| compound | space group | lab value | functional | average volume per atom [A^3/atom] |
|---|---|---|---|---|
| Mn2Fe3NiB3 | Fmmm | - | DFT-r2SCAN | 9.2 |
| Tm₄OsTe₃ | #139 | - | r2SCAN+rVV10 | 27.7 |
| Zr₃Pt₄Sb₄ | #8 | - | DFT-r2SCAN | 23.2 |
| Li₂Ru₂Ge₂B | #139 | - | DFT-r2SCAN | 15.3 |
| Ag2Zn2O5 | C2 | - | DFT-r2SCAN | 13.7 |
| Ag₄PtSe₃ | #147 | - | r2SCAN+rVV10 | 19.8 |
| Zr3TaW2TcNiC4 | P4mm | - | DFT-PBEsol | 12.9 |
| MoRh8 | C2/m | - | DFT-r2SCAN | 13.9 |
| BrF5 | P21/c | - | r2SCAN+rVV10 | 13.8 |
| half-Heusler LiCaAs | #216 | - | DFT-HSE06 | 24.5 |
| AuGaHfO3 | P21/c | - | DFT-r2SCAN | 12.9 |
| kalininite (zinc thiochromite) | - | volume 17.78 Å³/atom (diffraction) | DFT-r2SCAN | 17.9 |
| CoZnGa | #47 | - | DFT-r2SCAN | 14.7 |
| Li6Ta4Mn5H30 | I-4 | - | DFT-r2SCAN | 6.5 |
| Hf₂Ti₃Co₂Pd₁₃ | #123 | - | DFT-r2SCAN | 14.8 |
| CrTiF₇ | #20 | - | r2SCAN+U+rVV10 | 11.6 |